First-principles data

| Compound | Space group | Case | Functional | Result | expt. |
|---|---|---|---|---|---|
| CoRu | C2/m, No. 12 | - | MACE-MPA-0 (machine-learned potential) | cell volume per atom 12.3 Å3/atom | - |
| HfTiGe2 | Pmma | -1.5% biaxial strain in the (001) plane | LDA | cell volume per atom 16.4 Å3/atom | - |
| ordered SrTi<sub>0.5</sub>Hf<sub>0.5</sub>O<sub>3</sub> | P4/mmm, No. 123 | - | MACE-MPA-0 (machine-learned potential) | cell volume per atom 13.3 Å3/atom | - |
| ordered In<sub>0.5</sub>Ga<sub>0.5</sub>N | P3m1, No. 156 | +3.6% shear deformation between [0001] and [1-100] | LDA | lowest optical phonon frequency at Γ (imaginary shown as negative) 105.6 1/cm | - |
| AlIn<sub>2</sub>P<sub>3</sub> | Cc, No. 9 | - | PBEsol | lattice constant a 12.14 angstrom; b-axis lattice constant 7.007 angstrom; cell parameter along the c axis 7.775 angstrom; calculated density 4.106 g cm⁻³; average nearest-neighbor distance ⟨d<sub>NN</sub>⟩ 2.421 angstrom; angle between the a and c axes of the conventional cell 121.3 degrees | - |
| SnGe2SiO8 | Cmm2 | - | rigid-ion Morse (force field) | lowest optical phonon frequency at Γ (imaginary shown as negative) 132.9 1/cm | - |
| Ag<sub>6</sub>Cl<sub>8</sub>Mg | Fm-3m, No. 225 | - | PBEsol | formation enthalpy -0.73 eV atom⁻¹ | - |
| Rh | Fm-3m | - | PBEsol | bulk modulus 298 GPa | bulk modulus 270 GPa |
| Al<sub>6</sub>N<sub>8</sub>SnZn | Pm, No. 6 | - | PBE | harmonic mean of the directional hole effective masses 0.738 mₑ | - |
| As<sub>2</sub>O<sub>7</sub>W | P2<sub>1</sub>/c, No. 14 | - | LDA | electron effective mass 1.13 mₑ | - |
| Co<sub>2</sub>H<sub>4</sub>Zr | I4<sub>1</sub>/a, No. 88 | - | PBE | magnetization M 0.34 μ_B/atom | - |
| HfSiO4 | I41/amd | +2.4% uniaxial strain along [100] | HSE06@PBE | computed electronic band gap 7.19 eV | unstrained HfSiO4 (amorphous): band gap 6.0 eV |